Computed values

formula	symmetry	theory	result	observed
CsLiMn2Sb2	I4mm	r2SCAN+rVV10	average volume per atom 28 A^3/atom	-
trigonal CsAgCl2	#152	HSE06	calculated band-gap energy 3.8 eV	CsAgCl2 (Cmcm): optical gap = 4.17 eV (powder, UV-vis spectrum)
K4BeAs2	R-3m	r2SCAN	average volume per atom 34 A^3/atom	volume = 34.33 Å³/atom (diffraction)
scheelite-type TlTcO4	-	r2SCAN	density 5.66 g cm⁻³; energy relative to competing phases -123 meV atom⁻¹; cohesive energy Ec 4.75 eV per atom	-